DFT results

[OFR2] K₂NaAgO₂ (space group P4̄m2): V/N = 16.5 Å³ per atom
[HSE06] magnesium telluride (space group R3m), +0.5% biaxial strain parallel to (0001): theoretical band gap = 3.21 eV; vs lab value: unstrained MgTe (F-43m): band gap = 3.5 eV (quoted in the Experimental column of Table 1)